## Cd<sub>2</sub>PbZnSe<sub>4</sub> in I-42m, tetragonal
DFT (PBEsol) results
elastic Debye temperature: 124.5 K

## Ga2AlP3 in Cmc21
PET-OMAD-S+D3(BJ) (machine-learned potential) results
energy of formation: -0.41 eV per atom

## In<sub>2</sub>GaAl<sub>3</sub>Sb<sub>6</sub> in P31m, trigonal
DFT (LDA) results
remark: doubtful: it includes the strain energy of another functional's geometry
energy of formation: -0.11 eV per atom

## CdMg7O8 in P3m1
hybrid DFT (HSE06) results
volume: 12.3 Å³ per atom

## Sr<sub>4</sub>O<sub>2</sub>IBr<sub>3</sub> in Cm, monoclinic
r²SCAN+D3(BJ) results
calculated band gap: 4.07 eV

## SrRuTeO<sub>6</sub> in P312, trigonal, [0001] axis strained uniaxially by -0.8%
BEEF-vdW results
largest spin moment on one atom: 1.473 μB
energy relative to the unstrained cell: 0.354 meV/atom
uniaxial stress, positive in tension: -0.692 GPa

## BaSrPdAg in F-43m, cubic
hybrid DFT (HSE06) results
remark: without LO-TO splitting
top optical phonon: 108 cm⁻¹

## MgAgBi in P4/nmm
PET-MAD-S 1.6 (machine-learned potential) results
shear modulus (Hill average): 11.68 GPa
Young's modulus (Hill average): 32.53 GPa
elastic constant C11: 84.30 GPa
elastic constant C12: 18.89 GPa
elastic constant C13: 44.80 GPa
elastic constant C33: 70.82 GPa

## HfNb2Mo3 in Amm2, on the lattice of TiNb2Mo3
HSE12s results
calculated band gap: 0.00 eV

## AcInSe<sub>2</sub> in P2<sub>1</sub>/m, monoclinic
DFT (r2SCAN) results
lowest optical phonon at the zone centre (negative if imaginary): 44.35 cm⁻¹
mean electronic relative permittivity: 9.568
long-wavelength refractive index (mean over directions): 3.093

## HfZrTiTe<sub>6</sub> in P3m1, trigonal
optB88-vdW results
volume: 30.6 Å³ per atom

## zinc telluride (ZnTe), [110] axis strained uniaxially by +2.4%
CHGNet 0.3.0+D3(BJ) (machine-learned potential) results
volume: 28.3 Å³ per atom
lab value: unstrained ZnTe (F-43m): volume 28.08 Å³/atom (diffraction)